DFT results

MGGAC predicts that CrMo2N5W2 [P3m1, #156] (pressurized to 10 GPa) has a density of states N(E) averaged over approximately E_F ± 0.4 eV of 0.659 states/eV per atom.

DFT (PBEsol) gives PdNi6Ge4 [P3m1] a density of states N(E) averaged over approximately E_F ± 0.4 eV of 0.564 states/eV per atom.

optPBE-vdW predicts that MgO4V2 [Cmcm, #63] (remark: not the ground state) has a density of states N(E) averaged over approximately E_F ± 0.4 eV of 0.608 states/eV per atom, an electron spin polarization in an energy window around E_F of 77.76 % and a largest atomic spin magnetic moment of 1.461 Bohr magnetons. Measurements on MgO4V2 (tetragonally distorted spinel, I-4m2) find an ordered moment of 0.47 μB (for V, neutron diffraction).

DFT (PBEsol) gives Co2Ti5 [C2/c, #15] (-2% strain applied along the [010] axis) (remark: doubtful: the average over energy may be far from the value at the Fermi level itself, and can even change the other way) a density of states N(E) averaged over approximately E_F ± 0.4 eV of 1.057 states/eV per atom.

v2-sregTM gives UCo2Ni2In [C2221] a density of states N(E) averaged over approximately E_F ± 0.4 eV of 1.099 states/eV per atom.

HSEsol predicts that Nb2PtV [P4_2/mmc, #131] (without spin polarization) has a density of states N(E) averaged over approximately E_F ± 0.4 eV of 0.827 states/eV per atom and an energy relative to the solution obtained from ferromagnetic initial spins of 242.1 meV per V atom.

DFT (r2SCAN) gives Cr5NiS8 [P2/m, #10] a density of states N(E) averaged over approximately E_F ± 0.4 eV of 0.304 states/eV per atom, an electron spin polarization in an energy window around E_F of -5.62 % and a largest atomic spin magnetic moment of 3.371 Bohr magnetons.

DFT (PBEsol) predicts that CoIrO8Sb2 [P-1, #2] (biaxially strained by +1.5% in the (010) plane) has a density of states N(E) averaged over approximately E_F ± 0.4 eV of 0.516 states/eV per atom, a total energy per atom referenced to zero strain of 2.815 meV/atom and a ⟨σ_∥⟩ (tension positive) of 2.951 GPa.

DFT (r2SCAN) predicts that Al2Cu3Zn [Imma, #74] (biaxially strained by -2.4% in the (001) plane) has a density of states N(E) averaged over approximately E_F ± 0.4 eV of 0.165 states/eV per atom and a ⟨σ_∥⟩ (tension positive) of -7.681 GPa.

r2SCAN+SOC predicts that Ag2AuBa3Mg6Pt3 [Fmm2, #42] (biaxially strained by +1.5% in the (010) plane) (remark: doubtful: the average over energy may be far from the value at the Fermi level itself, and can even change the other way) has a density of states N(E) averaged over approximately E_F ± 0.4 eV of 0.420 states/eV per atom.

DFT (r2SCAN) predicts that CdMg6Rh4Si4Zn [Cm, #8] has a density of states N(E) averaged over approximately E_F ± 0.4 eV of 0.223 states/eV per atom.

DFT (PBEsol) gives Cr4V3 [R-3, #148] (ε = +1% along [0001], all other strain components zero) a density of states N(E) averaged over approximately E_F ± 0.4 eV of 0.872 states/eV per atom, a total energy per atom referenced to zero strain of 1.058 meV/atom and a uniaxial stress (tension positive) of 3.089 GPa.

DFT (r2SCAN) predicts that Au5Os2Si [Pbam, #55] (lattice fixed to that of Fe2Au5Si) has a density of states N(E) averaged over approximately E_F ± 0.4 eV of 0.592 states/eV per atom.

DFT (PBEsol) gives FeIn3Pt12 [P4/mmm, #123] a density of states N(E) averaged over approximately E_F ± 0.4 eV of 0.709 states/eV per atom, an electron spin polarization in an energy window around E_F of 0.42 %, a VRH shear modulus G of 76.83 GPa, a Hill-averaged Young's modulus of 207.8 GPa, a C11 of 309.4 GPa and a C12 of 200.5 GPa.

optB88-vdW predicts that Al3As2B3N4 [Amm2, #38] has a density of states N(E) averaged over approximately E_F ± 0.4 eV of 0.134 states/eV per atom.

OFR2 gives CrIr4Ti8V3 [Pm-3m, #221] a density of states N(E) averaged over approximately E_F ± 0.4 eV of 0.723 states/eV per atom, an electron spin polarization in an energy window around E_F of -57.86 % and a largest atomic spin magnetic moment of 1.752 Bohr magnetons.